{"compound": "AuTcTi2", "space_group": "Fm-3m, #225", "method": "r²SCAN", "volume per atom [Å³/atom]": 15.7}
{"compound": "CuLiPd2", "space_group": "Fm-3m, #225", "method": "r²SCAN", "volume per atom [Å³/atom]": 13.1}
{"compound": "F10Li3Ni2", "space_group": "P2, #3", "method": "r²SCAN+U", "volume per atom [Å³/atom]": 10.8}
{"compound": "F4HgRb", "space_group": "I41/a, #88", "method": "r²SCAN", "volume per atom [Å³/atom]": 17.1}
{"compound": "F6RbSb", "space_group": "Fm-3m, #225", "method": "r²SCAN", "volume per atom [Å³/atom]": 25.8}
{"compound": "LiZn4Sb3", "space_group": "R-3m", "method": "PBE", "volume per atom [Å³/atom]": 23.6}
{"compound": "Ac2GaO6Y", "space_group": "R-3, #148", "method": "HSE06", "volume per atom [Å³/atom]": 14.0}
{"compound": "Rb6(O2)Br4", "space_group": "R-3c", "method": "r²SCAN+rVV10", "volume per atom [Å³/atom]": 34.4}
{"compound": "AgCo8S8", "space_group": "Fm-3m, #225", "method": "r²SCAN", "volume per atom [Å³/atom]": 15.5}
{"compound": "LiO4ScZr", "space_group": "P2/c, #13", "method": "r²SCAN", "volume per atom [Å³/atom]": 12.2}
{"compound": "TlInSi2Se6", "space_group": "Fdd2", "method": "r²SCAN+rVV10", "volume per atom [Å³/atom]": 27.7}
{"compound": "Fe2Ga8Lu", "space_group": "I4/mmm, #139", "method": "r²SCAN", "volume per atom [Å³/atom]": 18.0}
{"compound": "CeNi4Si", "space_group": "Cmmm, #65", "method": "r²SCAN", "volume per atom [Å³/atom]": 13.5}
{"compound": "Ge2MgPr2", "space_group": "P4/mbm, #127", "experimental value": "volume 24.42 Å³/atom (diffraction)", "method": "PBE", "volume per atom [Å³/atom]": 25.2}
{"compound": "AgF4K", "space_group": "I4/mcm, #140", "experimental value": "volume 16.17 Å³/atom (diffraction)", "method": "r²SCANh", "volume per atom [Å³/atom]": 16.3}
{"compound": "Li2CdSiS4", "space_group": "I-4", "method": "HSEsol", "volume per atom [Å³/atom]": 20.4}
{"compound": "Tl3InBr6", "space_group": "P21/c", "method": "r²SCAN+rVV10", "volume per atom [Å³/atom]": 33.2}
{"compound": "O3V7", "space_group": "C2/m, #12", "system": "without spin polarization", "method": "r²SCAN", "volume per atom [Å³/atom]": 10.6}
{"compound": "CrCs2F6Rb", "space_group": "Fm-3m, #225", "method": "r²SCAN", "volume per atom [Å³/atom]": 19.3}
{"compound": "LiBa2Cd2Bi4", "space_group": "Cmce", "method": "r²SCAN+rVV10", "volume per atom [Å³/atom]": 30.7}
{"compound": "Rb2LiCuBr4", "space_group": "Fddd", "method": "PBE", "volume per atom [Å³/atom]": 33.0}
{"compound": "GaTiVZn", "space_group": "F-43m, #216", "method": "r²SCAN", "volume per atom [Å³/atom]": 14.8}
{"compound": "Mn2O7Se2", "space_group": "C2, #5", "method": "r²SCAN+U+rVV10", "volume per atom [Å³/atom]": 13.3}
{"compound": "VCoB", "space_group": "Pnma", "method": "r²SCAN", "volume per atom [Å³/atom]": 9.3}
{"compound": "BiClHgS2", "space_group": "P21/m, #11", "method": "LDA", "volume per atom [Å³/atom]": 24.8}
{"compound": "Tl2Ti4O9", "space_group": "C2/m", "experimental value": "volume 13.78 Å³/atom (diffraction)", "method": "r²SCAN", "volume per atom [Å³/atom]": 14.0}
{"compound": "LuN4Sr2Ta", "space_group": "P2/m, #10", "method": "HSE06", "volume per atom [Å³/atom]": 14.2}
{"compound": "Ni4Si7Y4", "space_group": "Cmcm, #63", "method": "r²SCAN", "volume per atom [Å³/atom]": 16.5}
{"compound": "Ag2NbRbS4", "space_group": "Pma2, #28", "method": "r²SCAN+rVV10", "volume per atom [Å³/atom]": 29.2}
{"compound": "LuUO4", "space_group": "I41/amd", "method": "r²SCAN", "volume per atom [Å³/atom]": 12.3}
{"compound": "Ba2TaIrSe6", "space_group": "Pnnm", "method": "PBEsol", "volume per atom [Å³/atom]": 25.0}
{"compound": "NaO2Ta", "space_group": "R3m, #160", "method": "r²SCAN", "volume per atom [Å³/atom]": 10.9}